DFT results

Crystal	Symmetry	observed	Functional	Result
AsInOSr	P6₃mc, hexagonal	-	r2SCAN	first-neighbor distance r(In–O) 2.08 Å; first-neighbor distance r(Sr–O) 2.50 Å; first-neighbor distance r(In–As) 2.62 Å
Cs₃FO₄Te	P4̄3m, cubic	-	r2SCAN+rVV10	first-neighbor distance r(Te–O) 1.82 Å; first-neighbor distance r(Cs–O) 3.03 Å; first-neighbor distance r(Cs–F) 3.06 Å
GaI₆U	C2/m, monoclinic	-	r2SCAN+rVV10 shifted to the HSE06 gap	long-wavelength refractive index 4.73; high-frequency dielectric constant ε∞ 22.4; refractive index at 589 nm 2.50; optical birefringence (λ → ∞) 3.453; birefringence value (Δn) at λ = 589 nm 0.178; lowest photon energy with direct absorption coefficient α_dir ≥ 1 μm⁻¹ 0.16 eV
ZnGa2TeO6	C2/c	-	r2SCAN	energy above the hull (EAH) 72 meV/atom; cohesive energy per atom 4.30 eV/atom; D_calc 5.90 g/cc; SOC-corrected formation energy -1.649 eV/atom
K₂O₆Si₂Zn	C222₁, orthorhombic	-	r2SCAN	m*h,∥c 4.0 mₑ; b-axis hole mass mh,b 6.7 mₑ; mh* (∥ a) 13 mₑ
C₈H₈ClNO₆	P1̄, triclinic	-	r2SCAN+rVV10	electron eff. mass (13° off the (100) normal) 1.4 mₑ; effective electron mass along a direction 9° from [010] 5.1 mₑ
KNaNp2Br8	P-1	-	r2SCAN+U	local magnetic moment on Np 3.76 μ_B
Fe₈Mg₃Zr	R3m, rhombohedral	-	r2SCAN	mean Bader charge on magnesium atoms 1.55 e; mean Bader charge on zirconium atoms 1.29 e; mean Bader charge on iron atoms -0.74 e
C₂H₇MnO₈P	P2₁/c, monoclinic	-	HSE06	calculated min. direct gap 5.47 eV
Ba₃Pt₃Zn₈	Immm, orthorhombic	-	r2SCAN	Ba 5p orbital occupancy per atom 6.0; occupied Ba 5p band center relative to the Fermi level -13.86 eV; Pt 5d orbital occupancy per atom 9.4; occupied Pt 5d band center relative to the Fermi level -2.98 eV; Zn 3d orbital occupancy per atom 10; occupied Zn 3d band center relative to the Fermi level -7.44 eV
Ir₂La₄Ru	C2/m, monoclinic	-	r2SCAN	ε1 at 633 nm 4.2; imaginary part of the dielectric function at 633 nm 24
BaGe₄Pd₄	I4/m, tetragonal	-	r2SCAN	elastic modulus c11 125 GPa; elastic modulus c12 86.7 GPa; elastic modulus c13 53.8 GPa; elastic modulus c33 191 GPa; elastic modulus c44 16.7 GPa; elastic modulus c66 47.1 GPa
SSeTlY	P6₃mc, hexagonal	-	r2SCAN+rVV10	mh (∥ ab) 0.55 mₑ; m*h,∥c 0.20 mₑ
B₃Co₇Nd₂	P6/mmm, hexagonal	volume 12.12 Å³/atom (diffraction)	r2SCAN	mean atomic volume 12.0 A^3/atom
Cu₄GaSi₃Th₂	P4̄m2, tetragonal	-	r2SCAN	E_form -0.57 eV/atom
Cl₉Cs₃Cu₂Np	C2/m, monoclinic	-	r2SCAN+rVV10	magnetization M 0.00 Bohr magnetons per atom